| formula | symmetry | case | functional | remark | result | experiment |
|---|---|---|---|---|---|---|
| TaWSe₄ | P6̄m2, #187 | neutral selenium on the tungsten site, 24-atom cell | vdW-DF-cx | - | mean density of states in a window of roughly ±0.4 eV centred on EF 0.523 states/eV per atom | - |
| stishovite (silicon dioxide) | P4₂/mnm, #136 | (001) surface, 4.0 Å film | GGA-PBE | - | electron affinity (EA) 5.06 eV | SiO2 (amorphous): electron affinity = 0.9 eV (300 K, approximate) |
| CsCl-type LiHg | - | silver-for-mercury substitution, 1 in 16 | GGA-PBEsol | - | mean density of states in a window of roughly ±0.4 eV centred on EF 0.297 states/eV per atom | - |
| TiFe | - | (110)-cut slab, about 8 Å thick, with Ru for the outermost Fe | GGA-PBEsol | - | work function Φ 4.77 eV | - |
| CaMg2Bi2 | P-3m1 | (11-20) surface, 9.5 Å film | GGA-PBE | - | ionization energy 4.06 eV | - |
| hcp zirconium | - | - | r²SCAN | - | mean density of states in a window of roughly ±0.4 eV centred on EF 0.927 states/eV per atom | - |
| HfZr₂N₃ | P3̄m1, #164 | neutral nitrogen monovacancy (next to 6 Zr), 24-atom cell | GGA-PBEsol | - | average outward relaxation of the first-neighbor shell around the defect 0.049 Å; greatest distance moved by any host atom 0.049 Å | - |
| BaLaAuSi₃ | Amm2, #38 | arsenic-for-silicon substitution (site 1 of 6), 1 in 12 | r²SCAN | - | substitution energy E_sub -0.86 eV | - |
| fcc nickel | - | - | GGA-PBEsol | - | volume per atom 10.4 A^3/atom | volume = 10.94 Å³/atom (diffraction) |
| Ni₂MnGa | I4/mmm, #139 | (100) surface, 5.6 Å film | r²SCAN | - | mean density of states in a window of roughly ±0.2 eV centred on EF 0.589 states/eV per atom; spin polarization P close to the Fermi level -22.55 %; largest on-site spin moment 4.102 μ_B | - |
| ferrous sulfide | P4/nmm, #129 | - | LDA | - | mean density of states in a window of roughly ±0.2 eV centred on EF 0.531 states/eV per atom; mean Fermi speed 3.213 10⁵ m/s | - |
| thallous oxide | R3̄m, #166 | 2D form, 4 layers | HSE06 | - | ionization energy 5.06 eV | - |
| TiNbO₄ | Cmmm, #65 | (100) surface, 13.2 Å film | CHGNet 0.3.0 (machine-learned potential) | - | surface energy σ 0.48 J/m² | - |
| Hg₂SSe | P3m1, #156 | neutral sulfur self-interstitial, 36-atom cell, from the pure elements | PBE+D3 | doubtful: it includes the strain energy of another functional's geometry | energy of formation 0.53 eV | - |
| rutile hafnium dioxide | - | (001) surface, 6.4 Å film | HSE06@PBE | - | calculated Eg^dir 5.834 eV | bulk HfO2 (phase not stated): smallest direct gap = 5.9 eV |
| Ge₂BiSb₃Te₈ | Pm, #6 | 2D form, 1 layer | rev-vdW-DF2 | doubtful | ionization energy 4.78 eV | - |
| GeSi₁₄C | P3m1, #156 | neutral silicon monovacancy (site 6 of 14), 48-atom cell, from the pure elements | r²SCAN | doubtful: it includes the strain energy of another functional's geometry | energy of formation 3.91 eV | - |
| rutile (titania) | - | (100) surface, 4.6 Å film | HSEsol | - | calculated bandgap energy 4.91 eV | bulk TiO2 (rutile, P42/mnm): band gap = 3.05 eV (298 K) |
| BaSrTiMnO₆ | Pmmm, #47 | - | MACE-MPA-0 (machine-learned potential) | - | volume per atom 12.4 A^3/atom | - |
| HfZr5N6 | P2/m | - | GGA-PBE | - | mean density of states in a window of roughly ±0.4 eV centred on EF 0.314 states/eV per atom | - |
| A-type yttrium(III) oxide | P3̄m1, #164 | (112̄0) surface, 5.5 Å film | GGA-PBE | - | average nearest-neighbor distance ⟨dNN⟩ 2.186 Å; film thickness (nucleus to nucleus) 3.933 Å; closest atom–atom distance 2.097 Å | - |
| Cd₂Sn₃O₈ | C2/m, #12 | neutral cadmium on the tin site (site 2 of 2), 26-atom cell | MS2 | - | net spin magnetisation per cell 2 μ_B; largest on-site spin moment 0.245 μ_B | - |
| ScCoTe | F4̄3m, #216 | (110) surface, 4.2 Å film | GGA-PBEsol | - | electron affinity (EA) 3.31 eV | - |
| aluminium phosphide | - | (110)-cut slab, about 8 Å thick | GGA-PBE | - | electron affinity (EA) 4.32 eV | - |